Simulation summary

| Compound | Space group | Case | experiment | Theory | Volume per atom [Å3/atom] |
|---|---|---|---|---|---|
| POFCl2 | P2_1/c | at 4 GPa | - | r²SCAN+D3(BJ) | 17.2 |
| RbCdCl3 | P6_3/mmc | +0.75% biaxial strain in the (10-10) plane | unstrained RbCdCl3 (Pnma): volume 26.90 Å³/atom (diffraction) | r²SCAN+D3(BJ)-ATM+SOC | 28.7 |